Task: estimate the r²SCAN result for NaBC (P6₃/mmc, No. 194).
Answer: bulk modulus 144 GPa

Task: estimate the r²SCAN result for Cu₂MgAl₃PS₅ (P4̄, No. 81).
Answer: density 3.03 g/cm³, energy above competing phases 18 meV/atom and cohesive energy 4.24 eV/atom

Task: estimate the r²SCAN result for Si₂ON₂ (Pbcn, No. 60).
Answer: formation energy -1.83 eV per atom
As measured, Si2ON2 (Cmc21) has a formation enthalpy of -1.84 eV/atom (powder, 298.15 K, Knudsen-cell mass spectrometry).

Task: estimate the r²SCAN result for the Ca₃Sn₂O₇(011) surface (Pnma, No. 62).
Answer: surface energy 1.26 J/m²

Q: What does r²SCAN give for the Mo₇Se₈(101̄1) surface (P3₁, No. 144)?
A: The adsorption energy of whole NH3 in r2SCAN is -1.41 eV.

Q: What does r²SCAN give for Hf2Bi (C2/m)?
A: The shear modulus is 54 GPa and the Young's modulus is 138 GPa.

Q: What does r²SCAN give for CuCo₂O₃(OH) (P2₁/m, No. 11)?
A: The bulk modulus is 167 GPa.

Q: What does r²SCAN give for Hf15WO32 (P1)?
A: The formation energy is -3.67 eV per atom.

Task: estimate the r²SCAN result for ZrIn₂ (I4₁/amd, No. 141).
Answer: volume 22.1 Å³ per atom

Task: estimate the r²SCAN result for the AlTaO₄(110) surface (C2/m, No. 12).
Answer: surface energy 1.07 J/m²

Q: What does r²SCAN give for LiPO₃NH₃ (R3, No. 146)?
A: The shear modulus is 20 GPa and the Young's modulus is 49 GPa.

Task: estimate the r2SCAN+rVV10 result for VMnP (Pnma).
Answer: formation energy -0.78 eV per atom